Simulation summary

O1-NiO2 (space group P-3m1, no. 164) | r²SCAN | density: 4.90 g/cm^3 | atomisation energy per atom: 4.33 eV atom⁻¹
GaTe (0001) surface (space group P-3m1, no. 164) | r²SCAN+rVV10 | E_vac − E_VBM: 5.07 eV; vs experiment: GaTe (C2/m): ionisation energy 4.95 eV
AlSiP (space group P3m1, no. 156), temperature: 300, grain: 20 | r²SCAN+rVV10 | lattice thermal conductivity along the most conductive direction at 300 K (BTE, r2SCAN): 93.62 W/mK | average lattice thermal conductivity κL at 300 K without isotope scattering (Boltzmann transport equation, r2SCAN): 90.83 W/mK | four-phonon scattering fraction for heat-carrying modes at 300 K from the Boltzmann transport equation with r2SCAN: 7.8 % | phonon mean-free-path at a normalised accumulated thermal conductivity of 0.5 at 300 K (Peierls–Boltzmann equation, r²SCAN): 224.6 nm | r2SCAN-BTE κl ∥ a at 300 K: 93.62 W/mK | lattice contribution to the thermal conductivity along b at 300 K (Boltzmann transport, r2SCAN meta-GGA): 93.62 W/mK
CdMn7In16O32 (space group P-43m), temperature: 300, grain: 50 | r²SCAN+U (remark: without scattering by spins) | largest eigenvalue of κ_lat (r2SCAN+U, phonon BTE, T = 300 K): 15.64 W/mK | directionally averaged isotopically pure lattice thermal conductivity κ_lat at 300 K from the Boltzmann transport equation with r²SCAN+U: 15.68 W/mK | κL along a at 300 K (BTE, r2SCAN+U): 15.64 W/mK | b-axis lattice thermal conductivity κl at T = 300 K from Boltzmann transport theory at the r²SCAN+U level: 15.64 W/mK | phonon thermal conductivity in the c direction at 300 K from the BTE with r2SCAN+U force constants: 15.64 W/mK
Sr3SnI2 (space group C2/m, no. 12), temperature: 300 | derived from AMSET without the carriers' screening of phonons (r²SCAN's bands fitted to HSE06's, with spin-orbit coupling), and from the phonons' Boltzmann equation (r²SCAN+rVV10) | maximum n-type thermoelectric figure of merit at 900 K (κL scaled from 300 K): 2.26
Rb2AgGaAs2 (space group Ibam, no. 72) | r²SCAN+rVV10 | ΔHf: -0.47 eV atom⁻¹
TiCu3Al (space group Cmcm, no. 63) | r²SCAN | ΔHf: -0.25 eV atom⁻¹
NbNOF6 (space group R3) | HSE06 | calculated minimum direct band gap: 4.69 eV
La3ThSi8 (space group C222, no. 21) | Eliashberg theory (on r²SCAN's linear response, with PBEsol's spin-orbit correction) | ξ0 (clean limit, r2SCAN + any SOC correction): 167 nm | λep⟨(ħω)²⟩ in r²SCAN, including any correction for spin–orbit coupling: 400 meV² | Allen-Dynes logarithmic average frequency ωln (r2SCAN, any SOC correction included): 18.5 meV
Nd2CoGe2 (space group C2/m) | r²SCAN | ΔHf: -0.70 eV atom⁻¹
Sr2Pd2Al (space group Immm, no. 71) | r²SCAN, for the best-conducting or the mean polarisation | lowest plasmon energy for the most conductive or the average polarisation: 7.37 eV
Co3RhSn3Ge3Te6 (space group R-3, no. 148) | r²SCAN | ΔHf: -0.24 eV atom⁻¹
Mg2VO3 (space group C2/m) | r²SCAN+U | mean atomic volume: 9.6 A^3/atom
Sr2Fe2O5 (space group Pbam, no. 55) | HSE06 | calculated band gap: 3.74 eV; vs experiment: Sr2Fe2O5 (Ima2): band gap 2.0 eV (film, optical transmission edge)
Tl5VO5 (space group P1, no. 1), no spin | r²SCAN+rVV10 | compression modulus: 21 GPa
Heusler Co2MnSi (space group Fm-3m, no. 225) | r²SCAN | site magnetic moment (max.): 3.09 μ_B | μ_0M_s: 1.33 T | unsigned degree of spin polarisation at EF: 100 % | E(lowest non-FM order) − E(FM): 179 meV per magnetic atom; vs experiment: ordered moment 3.57 μB (Heusler, for Mn), saturation magnetisation 1.282 T (bulk)